{"compound": "Hf4CN", "space_group": "I41md", "system": "(101) surface", "method": "r²SCAN", "adsorption energy of whole H2 in r2SCAN [eV]": -0.32}
{"compound": "barium tetratitanate", "space_group": "Pmmn", "method": "DD-r2SCANH with spin-orbit coupling", "excess of the least direct gap over the band gap by DD-r2SCANH [eV]": 0.25}
{"compound": "Dy3Mn2Co7", "space_group": "R-3m", "method": "r²SCAN", "bulk modulus [GPa]": 122}
{"compound": "ordered Mg0.75Zn0.25Te", "space_group": "P-43m", "system": "Na_i", "method": "r2SCAN+rVV10", "volume that one added Na atom takes up [Å³]": 21.7, "change of the cell's net moment with one Na atom added [μB]": 0.00}
{"compound": "Sc2Zr3N4", "space_group": "P-3m1", "system": "(10-12) face", "method": "PBEsol", "work function [eV]": 3.02}
{"compound": "ordered Na0.125Li0.875Mg6ScO8", "space_group": "I4/mmm", "method": "r²SCAN", "density [g/cm³]": 3.62, "energy above competing phases [meV/atom]": 29, "cohesive energy [eV/atom]": 5.42}
{"compound": "Ag2SiP2", "space_group": "I-42d", "method": "HSE06 with spin-orbit coupling where it matters, averaged at 300 K, over all directions", "mean hole mass in HSE06 [mₑ]": 0.28}
{"compound": "Ca4Al6O13", "space_group": "I-43m", "system": "start: r²SCAN", "method": "G0W0 from r2SCAN", "least direct gap by G0W0 from r2SCAN [eV]": 6.75, "excess of the least direct gap over the band gap by G0W0 from r2SCAN [eV]": 0.00}
{"compound": "Gd24ScGa7O48", "space_group": "Cm", "method": "r²SCAN", "remark": "the magnetic order is undecided", "largest atomic moment [μB]": 6.87, "magnetisation [T]": 0.00, "lead of parallel spins over the best other order [meV per magnetic atom]": -3}
{"compound": "calcite-type indium borate", "method": "r²SCAN", "bulk modulus [GPa]": 174, "measured": "bulk modulus = 158 GPa (synchrotron powder XRD in a diamond anvil cell at room temperature)"}
{"compound": "Co4RuAl", "space_group": "C2/m", "method": "r²SCAN", "largest atomic moment [μB]": 1.92, "magnetisation [T]": 1.37, "size of the spin polarisation at Fermi level [%]": 61, "lead of parallel spins over the best other order [meV per magnetic atom]": 53}
{"compound": "silver(II,III) oxide", "space_group": "P2_1/c", "method": "r²SCAN", "density [g/cm³]": 7.04, "energy above competing phases [meV/atom]": 45, "cohesive energy [eV/atom]": 2.95, "states at Fermi level [per eV per atom]": 0.38}
{"compound": "MgRuSn2", "space_group": "Cmcm", "system": "(0 1 0) face", "method": "RPBE", "adsorption energy of O by RPBE [eV]": -0.51, "adsorption energy of CO by RPBE [eV]": -0.64, "adsorption energy of O less that of CO by RPBE [eV]": 0.13}
{"compound": "Nb48InSi15", "space_group": "P1", "system": "(110) surface", "method": "r²SCAN", "surface energy [J/m2]": 2.14}
{"compound": "Sc3Hf5N8", "space_group": "R-3m", "system": "(01-12) face", "method": "r²SCAN", "remark": "on the ScHf3N4 side of (01−12), O next to Hf, H to Hf and N", "barrier to splitting adsorbed H2O in r2SCAN [eV]": 0.20, "transition-state energy for splitting H2O in r2SCAN [eV]": -0.514}
{"compound": "argyrodite-type Cu7PS6", "space_group": "P2_13", "method": "r²SCAN", "formation energy [eV/atom]": -0.26}
{"compound": "ordered Sn0.75Ge0.25Te", "space_group": "R3m", "method": "HSE06 with spin-orbit coupling", "excess of the least direct gap over the band gap by HSE06 with spin-orbit coupling [eV]": 0.00, "narrowing of HSE06's band gap by spin-orbit coupling [eV]": 0.15}
{"compound": "Cs3Au3Bi2", "space_group": "R-3m", "method": "r2SCAN+rVV10", "formation energy [eV/atom]": -0.45}
{"compound": "YInSe3", "space_group": "R3m", "method": "derived from HSE06, and from the study of doping limits (r2SCAN+rVV10, against HSE06's band edges)", "span between the two doping limits [eV]": 1.53}
{"compound": "Zr5Al3N", "space_group": "P63/mcm", "system": "(10-10) surface", "method": "r²SCAN", "adsorption energy of F by r2SCAN [eV]": -2.342}
{"compound": "ordered CuGaSe0.5S1.5", "space_group": "C2", "method": "r²SCAN", "net magnetic moment [μB/atom]": 0.00}
{"compound": "TiSeBr", "space_group": "P2_1/m", "system": "(0 0 1) face", "method": "r2SCAN+rVV10", "work function [eV]": 5.26}
{"compound": "SnGeO4", "space_group": "I41md", "method": "HSE06", "calculated band gap [eV]": 3.06}
{"compound": "ordered In2Ge0.25Si1.75O7", "space_group": "Cm", "method": "r2SCANh", "calculated band gap [eV]": 4.47}
{"compound": "HgIn6Te4", "space_group": "P-1", "method": "r2SCAN+rVV10", "calculated band gap [eV]": 0.00}
{"compound": "ThCu2Ge2", "space_group": "C2/m", "method": "r²SCAN", "volume [Å³/atom]": 17.6}
{"compound": "gallium(III) telluride", "space_group": "Cc", "system": "Co_Ga", "method": "r2SCAN+rVV10, against HSE06's band edges", "defect's acceptor level, above the valence-band top [eV]": 0.03, "defect's deepest level, from the nearer band edge [eV]": 0.10}
{"compound": "BaRh2Sn2", "space_group": "I4/mmm", "method": "PBEsol", "net magnetic moment [μB/atom]": 0.00}
{"compound": "Cu2CdSiTe2S2", "space_group": "Fmm2", "method": "r2SCAN+rVV10", "calculated band gap [eV]": 0.64}
{"compound": "LaMgNi2Sn2", "space_group": "P-3m1", "method": "r²SCAN", "net magnetic moment [μB/atom]": 0.00}
{"compound": "Cr8O21", "space_group": "P-1", "method": "r2SCAN+U", "density [g/cm³]": 3.08, "energy above competing phases [meV/atom]": 38}
{"compound": "Ni3PtSi4", "space_group": "Pm", "method": "r²SCAN", "mean energy of a set of vacancies [eV]": 1.08}